First-principles data

Within PET-OMAD-S (machine-learned potential), orthorhombic Ta3NbAu6 in No. 38 is found to have an E_f of -0.13 eV atom⁻¹. tetragonal MgHg2Zn2Se5 in No. 119 was studied in MACE-MPA-0 (machine-learned potential), where its modulus of rigidity (Hill average) equals 17.24 GPa, its Hill Young's modulus EH equals 46.02 GPa, its elastic tensor component C11 equals 75.18 GPa, its elastic tensor component C12 equals 23.11 GPa, its elastic tensor component C13 equals 40.01 GPa and its elastic tensor component C33 equals 61.06 GPa. tetragonal TaRh in No. 123 was studied in BEEF-vdW, where its E_f equals -0.45 eV atom⁻¹. Within r2SCAN, orthorhombic Ta2Al3Si in No. 69 is found to have an E_f of -0.02 eV atom⁻¹. orthorhombic tin nitride in No. 62 was studied in HSE06, where its theoretical direct gap Eg,dir equals 1.445 eV. As measured, Sn3N4 (γ, spinel, Fd-3m) has a band gap of 1.6 eV (direct, approximate). trigonal Mg3Cu2 in No. 164 was studied in HSEsol+SOC, where its N(E) within ~0.2 eV of EF equals 0.418 states/eV per atom. cubic tricalcium silicate in No. 215 was studied in LDA, where its V/N equals 13.0 Å³ per atom. As measured, Ca3SiO5 (Cm) has a volume of 13.36 Å³/atom (diffraction). monoclinic MgHg5SSe5 in No. 8 was studied in r²SCAN+rVV10 (remark: doubtful: it includes the strain energy of another functional's geometry), where its E_f equals -0.37 eV atom⁻¹. orthorhombic ZrTi2O in No. 65 was studied in PBEsol, where its N(E) within ~0.2 eV of EF equals 0.635 states/eV per atom, its avg. Fermi velocity vF equals 2.924 10⁵ m/s, its directionally averaged bare plasma frequency equals 3.678 eV and its orientation-averaged ρλ product equals 13.38 10⁻¹⁶ Ω m². Within PBEsol, rhombohedral AgNS3 in No. 160 is found to have a V/N of 18.7 Å³ per atom. YTiGe in P4/nmm was studied in PBEsol+DMFT, where its largest lasting magnetic moment of any d shell in the paramagnetic regime equals 0.335 μB, its largest instantaneous d-shell magnetic moment equals 1.664 μB and its m*/m_band equals 1.242. Within GFN1-xTB (tight binding), zinc-blende SiGe (+0.75% uniaxial strain along [110]) (remark: without LO-TO splitting) is found to have a highest Γ-point phonon frequency of 332 cm-1. As measured, Si0.5Ge0.5 (diamond-type random alloy, Fd-3m) has a highest zone-centre phonon of 490 cm⁻¹ (film, 300 K, Raman scattering). tetragonal TaTiPd2Cu2Al2 in No. 115 was studied in WC (remark: doubtful: it includes the strain energy of another functional's geometry), where its E_f equals -0.44 eV atom⁻¹. Within r2SCAN, trigonal ZrTi2Pt3Si3 in No. 156 (-1% biaxial strain in the (0001) plane) is found to have an ε(0) of 20.7. Within SevenNet-l3i5 (machine-learned potential), tetragonal Sr2CaMgO4 in No. 119 is found to have a V/N of 14.9 Å³ per atom. Within PBEsol, tetragonal Ba5In in No. 123 (-2.4% biaxial strain in the (100) plane) is found to have a lowest zone-center optical phonon frequency (negative if imaginary) of 24.68 cm-1.